DFT results

GW (G₀W₀@PBE) predicts that W4S5Te3 (space group Pm) (at 4 GPa) has a calculated minimum direct band gap of 1.068 eV.
WC gives Ni3Au3Sn2 (space group Amm2) (remark: doubtful: it includes the strain energy of another functional's geometry) a formation energy of -0.01 eV per atom.
PBEsol gives monoclinic Fe7Co (space group P2/m, No. 10) a lattice parameter a of 2.420 Å, a lattice constant b of 3.949 Å, a length of lattice vector c of 9.172 Å, a mass per unit volume of 8.556 g/cm³, a mean NN distance of 2.417 Å and a ∠(a, c) of the conventional cell of 95.11 deg.
PBEsol gives orthorhombic NbW (space group Cmmm, No. 65) a density of states N(E) averaged over approximately EF ± 0.2 eV of 0.610 states/eV per atom and a Fermi-surface average of vF of 7.648 10⁵ m/s.
PBE predicts that PtSi (space group P63/mmc) (remark: doubtful: it includes the strain energy of another functional's geometry) has an E − E(Pnma) of 91.85 meV atom⁻¹.
PBE gives tetragonal Zr3Ni4Si6 (space group I4/mmm, No. 139) a formation energy of -0.73 eV per atom.
In experiments on GaAs (P63mc), the highest zone-centre phonon is 267 cm⁻¹ (nanostructure, Raman scattering at room temperature). GFN1-xTB (tight binding) predicts that wurtzite GaAs (space group P63mc) (+2.4% biaxial strain in the (0001) plane, other dimensions held) (remark: without LO-TO splitting) has a top zone-centre optical mode of 199 cm-1.
optB88-vdW predicts that rhombohedral ordered Ge0.2Si0.8 (space group R-3m, No. 166) (+1.5% [1-100] uniaxial strain, lateral dimensions fixed) has a calculated minimum direct band gap of 1.089 eV.
PET-OMat-S (machine-learned potential) predicts that MnFe2Pt4Ni5 (space group Pmm2) (remark: without LO-TO splitting) has a top zone-centre optical mode of 262 cm-1.
PBE predicts that orthorhombic ordered Ta0.5Nb0.5N (space group Amm2, No. 38) (ε_[100] = +0.5%, uniaxial) has a volume per atom of 10.8 A^3/atom.
r²SCAN predicts that ZrS2 (space group P-3m1) (remark: doubtful: it includes the strain energy of another functional's geometry) has an E − E(P42/nmc) of -220.7 meV atom⁻¹.
LDA gives rhombohedral BAlAsSb (space group R3m, No. 160) a hole conductivity effective mass (directional harmonic mean) of 0.200 m_e, a G_VRH of 58.62 GPa, a VRH-averaged elastic modulus E of 143.1 GPa, an elastic tensor component C11 of 170.9 GPa and an elastic tensor component C12 of 41.61 GPa.
Experiment gives unstrained AgCl (Fm-3m) a static permittivity of 11.2 (298 K, at 1 MHz). PBE gives rock-salt AgCl (space group Fm-3m, No. 225) ((111) plane strained biaxially by -1%) a static relative permittivity of 14.8.
PBEsol gives orthorhombic PtCdGa4Bi4 (space group C222, No. 21) (at 4.5 GPa) a density of states N(E) averaged over approximately EF ± 0.2 eV of 0.448 states/eV per atom.
r²SCAN predicts that orthorhombic Zr4NbO10 (space group Immm, No. 71) has a mass per unit volume of 6.307 g/cm³, a mean NN distance of 2.184 Å, a lattice parameter a of 3.584 Å, a lattice constant b of 5.058 Å, a length of lattice vector c of 17.94 Å and a mean distance between the niobium site and the 8 closest atoms of 2.170 Å.
Measurements on unstrained SiC (alpha, wurtzite, P63mc) find an electron mass of 0.6 m_e (300 K). revTPSS gives 2H-SiC (under biaxial strain of +1.6% in the (10-10) plane, other dimensions fixed) an effective mass of electrons of 0.35 m_e.